We ran r2SCAN meta-GGA on tetragonal TaMo8 [I4/mmm] and found that its ΔEf is -0.06 eV/atom.
We ran r2SCAN meta-GGA on the orthorhombic YWC2 (001) surface [Pnma] and found that its surface energy γ is 1.84 J/m2.
We ran r2SCAN+rVV10 on tetragonal SrSc2O2 [I4/mmm] and found that its ΔEf is -2.45 eV/atom.
When a neutral N monovacancy (VN) in orthorhombic Nb3GeN [Cmcm] (under nitrogen-rich conditions) is calculated with r2SCAN meta-GGA, the formation energy is 2.31 eV.
When triclinic CuGa7Al8Sb16 [P1] is calculated with HSEsol, the calculated bandgap energy is 0.00 eV.
We ran HSE06 hybrid DFT on SrBiO3 [P21/c] and found that its calculated bandgap energy is 1.19 eV.
When Cd2ZnS3 [Cc] is calculated with r2SCAN+rVV10, the mass per unit volume is 4.66 g/cm3, the energy above the convex hull of competing phases is 8 meV per atom and the cohesive energy is 3.10 eV/atom.
We ran r2SCAN+U on the double perovskite Ca2FeMoO6 (010) surface and found that its E_ads(H) on an anion is -0.59 eV.
When monoclinic Au2CdSn [Pm] is calculated with r2SCAN meta-GGA (remark: with spin-orbit coupling), the energy above the convex hull of competing phases is 36 meV per atom.
We ran r2SCAN meta-GGA on the hexagonal Ca2Pd4As3 (10-10) surface [P-62m] and found that its surface energy γ is 0.83 J/m2.
We ran DFT-LDA on YMgGe [P-62m] and found that its magnetic moment is 0.00 μB/atom.
We ran DFT (PBEsol) on W15Mo16Fe [F-43m] and found that its K0 is 295 GPa.
When an interstitial B atom (B_i) in hexagonal Cu2ZrSn [P63/mmc] is calculated with r2SCAN meta-GGA, the binding energy (BE) of one additional B atom is -1.85 eV, the ΔV_rel(B_i) is 17.0 Å³ and the difference in total cell magnetic moment (with minus without one interstitial B atom) is 0.00 μ_B.
We ran r2SCAN (on a learned potential's structures, which DFT didn't relax again where its forces were small, with any size correction from that potential's own relaxations) on trigonal LaPtSbO6 [P312] (remark: here with no correction for the supercell's size) and found that its interstitial Cu migration barrier along the lowest-energy path is 0.382 eV.
We ran r2SCANh on V4O7 [P-1] and found that its calculated bandgap energy is 0.93 eV. In experiments on it, the band gap is 0.15 eV.
When the monoclinic Sc6As2S (310) surface [C2/m] is calculated with r2SCAN meta-GGA (remark: on (310), with the saddle 0.26 eV below the gas), the activation barrier Ea for dissociative adsorption of NH3(g) calculated with the r2SCAN functional is 0.00 eV.
We ran derived from HSE06, and from the study of self-trapping (r2SCAN+rVV10, with the carrier's self-interaction removed), with any spin-orbit correction on BiB3O6 [C2] and found that its calculated band gap (including any spin-orbit correction) minus the self-trapped electron level depth is 3.08 eV.
We ran r2SCAN meta-GGA on tetragonal Ni2MnGa [P4/mmm] and found that its ΔEf is -0.36 eV/atom. In the lab, Ni2MnGa (Fm-3m) shows a formation enthalpy of -119 kJ/mol (give or take 0.04, by high-temperature direct reaction calorimetry).
We ran r2SCAN+D4 on BiSb2Te4 [R-3m] and found that its sliding energy barrier is 4.87 meV/Å^2 and its sliding barrier ΔE_slide (larger value if there are two inequivalent gaps) is 4.87 meV/Å^2.
We ran r2SCAN meta-GGA on orthorhombic RbSm2CuSe4 [Cmcm] and found that its volume per atom is 27.5 A^3/atom. As measured, RbSm2CuSe4 (Cmcm) has a volume of 27.01 Å³/atom (diffraction).
When the beta-Ti3Au (110) surface is calculated with r2SCAN meta-GGA, the work function Φ is 3.93 eV.
When the tetragonal Ru2Be2Al (001) surface [I4/mmm] (sites: 2) is calculated with RPA, on RPBE's structures, the CO adsorption energy E_ads calculated within the random-phase approximation (RPA) is -1.52 eV.
We ran r2SCAN+rVV10 on Mg6Ge2Si [Immm] and found that its mass per unit volume is 2.78 g/cm3, its energy above the convex hull of competing phases is 0 meV per atom and its cohesive energy is 2.95 eV/atom.
We ran r2SCAN+rVV10 on Ca3PbSe4 [R-3m] and found that its ΔEf is -1.91 eV/atom.